Calculated properties

In the lab, TbNbO4 (C2/c) shows a volume of 12.99 Å³/atom (296 K, diffraction). At the r2SCAN, at 300 K with vibrations level, fergusonite terbium orthoniobate shows a mean atomic volume at room temperature (r²SCAN, lattice vibrations included) of 12.56 Å^3/atom.
At the r2SCAN, at 300 K with vibrations level, cubic BaSr (#221) shows a mean atomic volume at room temperature (r²SCAN, lattice vibrations included) of 61.95 Å^3/atom.
According to r2SCAN, at 300 K with vibrations, monoclinic Nd3Gd(BO3)4 (#6) has a mean atomic volume at room temperature (r²SCAN, lattice vibrations included) of 11.77 Å^3/atom.
According to r2SCAN+rVV10, at 300 K with vibrations, tetragonal Na2CdSnS4 (#121) has a mean atomic volume at room temperature (r²SCAN, lattice vibrations included) of 22.58 Å^3/atom.
According to r2SCAN, at 300 K with vibrations, trigonal lithium zirconium nitride (#164) has a mean atomic volume at room temperature (r²SCAN, lattice vibrations included) of 10.29 Å^3/atom.
According to r2SCAN, at 300 K with vibrations, tetragonal NaPd2In (#139) has a mean atomic volume at room temperature (r²SCAN, lattice vibrations included) of 17.39 Å^3/atom.
At the r2SCAN, at 300 K with vibrations level, cubic Zr4Ni4Pb3Bi (#215) shows a mean atomic volume at room temperature (r²SCAN, lattice vibrations included) of 20.08 Å^3/atom.
According to r2SCAN+rVV10, at 300 K with vibrations, tetragonal CsKNa2Te2 (#99) has a mean atomic volume at room temperature (r²SCAN, lattice vibrations included) of 38.31 Å^3/atom.